Calculated properties

formula	symmetry	case	theory	remark	result	observed
BaSrTi2O6	#123	-	PBEsol	doubtful	directionally averaged hole effective mass (harmonic mean) 1.106 m₀	-
Mo2S3Se	-	two-dimensional crystal	GFN1-xTB (tight binding)	-	calculated lowest direct bandgap 1.396 eV	-
cubic perovskite BaZrO3	-	(111)-plane biaxial strain: -2%	GLLB-SC	-	calculated lowest direct bandgap 6.171 eV	unstrained BaZrO3 (cubic perovskite, Pm-3m): smallest direct gap 4.86 eV (UV-visible transmittance)
Rb2SnCl6	#225	P = 1 GPa	GLLB-SC	-	calculated lowest direct bandgap 4.553 eV	Rb2SnCl6 (Fm-3m) at ambient pressure: optical gap 4.42 eV (powder, diffuse reflectance)
LaScO3	#156	-	PBEsol	-	atomic volume 14 Å³ per atom	LaScO3 (Pnma): volume 13.31 Å³/atom (diffraction)
Li2NbBiO6	#148	(0001) plane strained biaxially by +2.25%, remaining dimensions unchanged	SevenNet-0 (machine-learned potential)	-	strain energy per atom 8.005 meV atom⁻¹; average in-plane normal stress (+ tensile, − compressive) 4.668 GPa	-
InAsO4	P3121	+2.4% biaxial strain in the (0001) plane, other dimensions held	HSE06@PBE	-	calculated energy gap 4.2 eV	-
Cs2SnClI5	#107	P = 1 GPa	r2SCANh	-	calculated energy gap 0.9 eV	-
TaSiC2	#186	-	PW91	doubtful: it includes the strain energy of another functional's geometry	heat of formation 0.0 eV per atom	-
zinc-blende GaAs	-	-	r2SCAN+D4	-	calculated energy gap 1.0 eV	band gap 1.43 eV (sphalerite, at Γ)
ReO3	#182	-	MACE-MPA-0 (machine-learned potential)	-	heat of formation -1.7 eV per atom	ReO3 (Pm-3m): formation enthalpy -605 kJ/mol (298 K)
Ga2PAs	#156	P3m1-ordered, unlike-pair fraction 17%	r²SCAN	-	a 3.930 angstrom; length of lattice vector c 19.25 angstrom; crystal density 4.747 g cm⁻³; mean NN distance 2.390 angstrom	-